| formula | symmetry | functional | remark | computed band gap [eV] | measured |
|---|---|---|---|---|---|
| RbIO3 | R3m, No. 160 | r2SCAN+rVV10 | - | 3.05 | band gap 4.0 eV (powder) |
| KTlSb2Te4 | R-3m, No. 166 | r2SCAN+rVV10 | - | 0.61 | - |
| MgSb2O6 | P42/mnm | HSE | - | 3.20 | optical gap 4.3 eV (powder, optical) |
| ZrSn2O6 | P42/mnm | HSE | - | 4.26 | - |
| AgYS2 | Fd-3m, No. 227 | HSE | - | 2.83 | - |
| Cd2SbP2Br | C2/c, No. 15 | DD-RSH-CAM with spin-orbit coupling | - | 2.16 | - |
| RhBO3 | P6322 | DD-r2SCANH with spin-orbit coupling | - | 2.71 | - |
| BaMg2Sb2 | P-3m1, No. 164 | r2SCAN+rVV10 | - | 1.16 | - |
| Rb2PtSe2 | Immm, No. 71 | r2SCAN+rVV10 | - | 1.25 | - |
| K2Cu2ZrS4 | C2/m, No. 12 | HSE | - | 0.72 | - |
| BiCdO2I | Cmcm, No. 63 | HSE | - | 2.37 | BiCdO2I (alloy, I4/mmm): band gap 2.52 eV (nanostructure, optical absorption edge) |
| MoReTe2 | Pm, No. 6 | r2SCAN+rVV10 | - | 0.00 | - |
| PrO(NO3) | Pcca | HSE | 4f levels left out | 4.46 | - |
| V3Rh | R-3m, No. 166 | r2SCAN+rVV10 | - | 0.00 | V3Rh (A15, Pm-3n): band gap 0 eV (a metal, no gap) |
| Tl3HgBr5 | I4/mcm | HSE | - | 2.55 | - |
| Cd2PI | P-42c, No. 112 | r²SCAN | - | 1.48 | - |
| K3MoO3F3 | R3, No. 146 | DD-r2SCANH with spin-orbit coupling | - | 8.15 | - |
| ordered Mg0.5Zn0.5As2 | F222, No. 22 | HSE | - | 1.76 | - |
| In2GaAlP4 | I-42m, No. 121 | QSGW | - | 2.50 | Al0.25Ga0.25In0.5P (alloy, F-43m): band gap 2.25 eV (disordered alloy, at direct-indirect crossover composition) |
| AlSnF5 | P4, No. 75 | r²SCAN | - | 4.64 | - |
| TaS | P-6m2 | r²SCAN | - | 0.00 | - |
| Mg2PtGa | P63/mmc, No. 194 | r²SCAN | - | 0.00 | - |
| tetragonal PtS | - | HSE | - | 1.71 | optical gap 0.8 eV (tetragonal, B17, polycrystal) |
| TlCu3Te3 | P63/m | r2SCAN+rVV10 | - | 0.00 | - |